Computed values

With HSEsol, we obtain for Zn$_{16}$PbGe$_{15}$Sb$_{32}$ [P$\bar{4}$, no. 81] a calculated band gap of 0.57 eV.
With r²SCAN+rVV10, we obtain for CsHf$_3$ZrN$_5$ [P6$_3$mc, no. 186] a density of 10.03 g/cm³, an energy above competing phases of 30 meV/atom, a cohesive energy of 6.82 eV/atom and a states at Fermi level of 0.06 per eV per atom.
With r²SCAN+rVV10, we obtain for Hg2GeTe2Se2 [C2] a volume of 29.6 Å³ per atom.
Calculations on WSi2N4 [P63/mmc] with r2SCAN yield a density of 6.72 g/cm³, an energy above competing phases of -74 meV/atom and a cohesive energy of 6.31 eV/atom.
With r2SCAN, we obtain for La$_2$ThScNi$_2$ [Pmm2, no. 25] a magnetic moment of 0.11 μB per atom.
With HSEsol, we obtain for SrTh$_3$CN$_3$ [Pm$\bar{3}$m, no. 221] a volume of 17.6 Å³ per atom.
With r2SCAN, we obtain for PdTe$_2$ (palladium ditelluride) [P$\bar{3}$m1, no. 164] a volume of 25.1 Å³ per atom. Experimentally, it has a volume of 23.90 Å³/atom (113 K, diffraction).
With optB86b-vdW, we obtain for Hf3HSe2 [Imm2] a magnetic moment of 0.00 μB per atom.
With r²SCAN+rVV10, we obtain for chalcopyrite BeSnP$_2$ a calculated band gap of 1.16 eV.
Calculations on TlIn$_3$O$_3$(OH)$_5$F [Pmn2$_1$, no. 31] (element: H) with HSE06+D3 yield a mean binding energy of H in the voids of 0.90 eV, a swelling on filling with H of 7.1 % and a calculated band gap once filled with H of 1.98 eV.
Calculations on the (102) surface of SmNi2As2 [I4/mmm] (no spin) with r2SCAN yield a work function of 4.29 eV.
Calculations on V$_4$Mn$_5$Co [P2/m, no. 10] with r2SCAN yield a formation energy of -0.03 eV per atom.
With r2SCAN, we obtain for CaY$_4$N$_4$ [P2/m, no. 10] a formation energy of -1.62 eV per atom.
Calculations on V$_2$OF$_8$ [Cc, no. 9] with r²SCAN+U+rVV10 yield a barrier to sliding of 1.51 meV/Å².
With r²SCAN+rVV10, we obtain for Ga$_3$SbBr$_6$ [P2$_1$, no. 4] a formation energy of -0.74 eV per atom.
With r²SCAN+D4, we obtain for BSCl [P-3m1] a formation energy of -0.72 eV per atom.
With r2SCAN, we obtain for β-Li2TiO3 [C2/c] a formation energy of -2.87 eV per atom. As measured, it has a formation enthalpy of -1671 kJ/mol (298.15 K, National Bureau of Standards selected value).
With r2SCAN, we obtain for Hf$_3$Os$_2$Pd$_2$ [I4/mmm, no. 139] a magnetic moment of 0.00 μB per atom.
Calculations on ScSb$_3$O$_6$(PO$_4$)$_2$ [R$\bar{3}$m, no. 166] with r2SCAN yield an electronic permittivity by r2SCAN of 3.23.
With r2SCAN, we obtain for Ac$_3$O$_4$ [P$\bar{3}$1m, no. 162] a bulk modulus of 88 GPa.
Calculations on KLiWO$_4$ (potassium lithium tungstate) [Cc, no. 9] with HSE06 yield a calculated least direct gap of 6.69 eV and a calculated band gap with spin-orbit coupling of 6.60 eV.
Calculations on chlorine at an interstitial site ($\mathrm{Cl_{i}}$) in low clinoenstatite magnesium metasilicate with r²SCAN, against HSE06's band edges yield a defect's donor level, below the conduction-band bottom of 4.20 eV, a defect's acceptor level, above the valence-band top of 2.53 eV and a defect's deepest level, from the nearer band edge of 2.53 eV.
With r2SCAN, we obtain for ScCu$_2$P$_2$ [I4/mmm, no. 139] a formation energy of -0.58 eV per atom.
Calculations on Y2Ge2Te5 [P-3m1] with HSE06 yield a calculated least direct gap of 1.33 eV and a calculated band gap with spin-orbit coupling of 1.02 eV.